{"compound": "LaYAgZn", "space_group": "F-43m", "method": "PET-OMat-S (machine-learned potential)", "VRH shear modulus G [GPa]": 21.31, "E_Hill [GPa]": 56.58, "C11 [GPa]": 75.66, "C12 [GPa]": 44.23, "C44 [GPa]": 26.13, "νH": 0.328}
{"compound": "RbK₂TeF", "space_group": "P4/mmm", "method": "PBEsol", "remark": "without LO-TO splitting", "highest phonon wavenumber at q = 0 (without LO–TO splitting) [1/cm]": 219}
{"compound": "Cd₂AlBiO₆", "space_group": "R3", "method": "HSE06", "atomic volume [Å^3/atom]": 12}
{"compound": "CaLaAg₄", "space_group": "Imm2", "method": "r²SCAN", "D(E) averaged from about 0.2 eV below to about 0.2 eV above EF [states/eV per atom]": 0.577}
{"compound": "Ba₂VSbO₆", "space_group": "Fm3̄m", "method": "PBEsol", "D(E) averaged from about 0.2 eV below to about 0.2 eV above EF [states/eV per atom]": 0.561, "spin polarization near the Fermi level [%]": 99.72, "VRH shear modulus G [GPa]": 90.83, "E_Hill [GPa]": 228.2, "C11 [GPa]": 263.1, "C12 [GPa]": 102.2}
{"compound": "hcp Au", "space_group": "P6₃/mmc", "system": "uniaxial strain ε = +1% along [112̄0]", "method": "r2SCAN+D3(BJ)", "atomic volume [Å^3/atom]": 17, "measured": "unstrained Au (P63/mmc): volume = 17.77 Å³/atom (diffraction)"}
{"compound": "ZrGe2S5Te", "space_group": "Cm", "method": "r2SCAN+rVV10", "average distance d_avg from Ge to the 6 nearest atoms [Å]": 2.604, "average distance d_avg from Zr to the 6 nearest atoms [Å]": 2.646}
{"compound": "Mo₂VN₃", "space_group": "Amm2", "method": "PBEsol", "incompressibility [GPa]": 371}
{"compound": "fluorite-type PtSn₂", "system": "(111)-plane biaxial strain: +2%, cell clamped out of plane", "method": "optB88-vdW", "remark": "without LO-TO splitting", "highest phonon wavenumber at q = 0 (without LO–TO splitting) [1/cm]": 120}
{"compound": "CuAlSnSe₄", "space_group": "I4̄", "system": "under biaxial strain of +2% in the (001) plane", "method": "r²SCAN", "frequency of the lowest Γ-point optical mode (negative values denote imaginary frequencies) [1/cm]": 65.85}
{"compound": "Al₆P₃SbAs₂", "space_group": "Cm", "method": "HSE06", "ΔHf [eV atom⁻¹]": -0.6}
{"compound": "elpasolite Cs₂KCuF₆", "system": "under biaxial strain of -2.4% in the (111) plane", "method": "PBEsol", "total magnetic moment per atom [μB/atom]": 0.2}
{"compound": "AuInSb", "space_group": "P4/nmm", "method": "PBEsol", "frequency of the lowest Γ-point optical mode (negative values denote imaginary frequencies) [1/cm]": 49.91, "ρab (phonon-limited, 300 K) [micro-ohm cm]": 13.61, "ρph(300 K) along c [micro-ohm cm]": 16.14, "λe-ph": 0.476, "electron MFP at 300 K [nm]": 9.918}
{"compound": "Cu₂ZnCl₄", "space_group": "P4̄2m", "method": "revTPSS", "hole effective mass mh* harmonically averaged over directions [m₀]": 1.917}
{"compound": "CrIr₃", "space_group": "Pm3̄m", "method": "vdW-DF", "remark": "without LO-TO splitting", "highest phonon wavenumber at q = 0 (without LO–TO splitting) [1/cm]": 172}
{"compound": "K₂ZnO₂", "space_group": "I4/mmm", "method": "r²SCAN", "calculated Eg^dir [eV]": 2.457}
{"compound": "Ga₄Bi₃As", "space_group": "R3m", "method": "rev-vdW-DF2", "D(E) averaged from about 0.2 eV below to about 0.2 eV above EF [states/eV per atom]": 0.110}
{"compound": "MgZr2Ti", "space_group": "P4/mmm", "method": "TPSS", "remark": "doubtful: it includes the strain energy of another functional's geometry", "ΔHf [eV atom⁻¹]": 0.0}
{"compound": "Be₂SnPbSb₄", "space_group": "I4̄", "method": "SCAN", "ΔHf [eV atom⁻¹]": 0.0}
{"compound": "alpha-CuGaO₂", "system": "P = 2.5 GPa", "method": "PBEsol", "frequency of the lowest Γ-point optical mode (negative values denote imaginary frequencies) [1/cm]": 130.0, "mean electronic dielectric constant ε∞": 6.071, "directionally averaged long-wavelength refractive index": 2.464, "birefringence (ne − no)": -0.315}
{"compound": "chalcopyrite AgAlSe₂", "space_group": "I4̄2d", "method": "PBEsol", "ΔHf [eV atom⁻¹]": -0.6}
{"compound": "Ca₄Au", "space_group": "Pm3̄m", "system": "fixed Ca₄Ni cell", "method": "WC", "D(E) averaged from about 0.2 eV below to about 0.2 eV above EF [states/eV per atom]": 1.008}
{"compound": "Bi₂Ti₄O₁₁", "space_group": "C2/m", "method": "HSE06", "frequency of the lowest Γ-point optical mode (negative values denote imaginary frequencies) [1/cm]": -62.63}
{"compound": "Ba₂HgO₂Cl₂", "space_group": "C2/m", "method": "r²SCAN", "remark": "without LO-TO splitting", "highest phonon wavenumber at q = 0 (without LO–TO splitting) [1/cm]": 600}
{"compound": "TiMo₃Se₂Te₆", "space_group": "P3m1", "system": "uniaxial [11̄00] strain of +2%, laterally clamped", "method": "optB88-vdW", "D(E) averaged from about 0.4 eV below to about 0.4 eV above EF [states/eV per atom]": 0.306}
{"compound": "Ag₂HgSiS₄", "space_group": "I4̄2m", "method": "r²SCAN", "a-axis lattice constant [Å]": 5.567, "c [Å]": 11.57, "density [g/cm³]": 5.303, "mean distance to the closest neighbouring atom [Å]": 2.297}
{"compound": "Rb4ClBr3", "space_group": "Pm-3m", "system": "+2.4% uniaxial strain along [110]", "method": "HSE06", "remark": "without LO-TO splitting", "highest phonon wavenumber at q = 0 (without LO–TO splitting) [1/cm]": 92}
{"compound": "Cd₂HfSnO₆", "space_group": "R3", "system": "under biaxial strain of -3% in the (0001) plane", "method": "LC-ωPBE", "calculated energy band gap [eV]": 9.3}
{"compound": "VPd₂Au", "space_group": "P4/mmm", "system": "uniaxial strain ε = -1.5% along [100]", "method": "PBEsol", "remark": "without LO-TO splitting", "highest phonon wavenumber at q = 0 (without LO–TO splitting) [1/cm]": 285}
{"compound": "MoGeO₂", "space_group": "C2/m", "system": "under biaxial strain of -3% in the (010) plane", "method": "HSE06", "calculated energy band gap [eV]": 0.0}
{"compound": "K₃CrMo₂O₆", "space_group": "C2/m", "method": "PBEsol", "remark": "not the ground state", "total magnetic moment per atom [μB/atom]": 0.3}
{"compound": "TiNi₂As₂", "space_group": "P3̄m1", "method": "PET-OMat-S (machine-learned potential)", "incompressibility [GPa]": 133}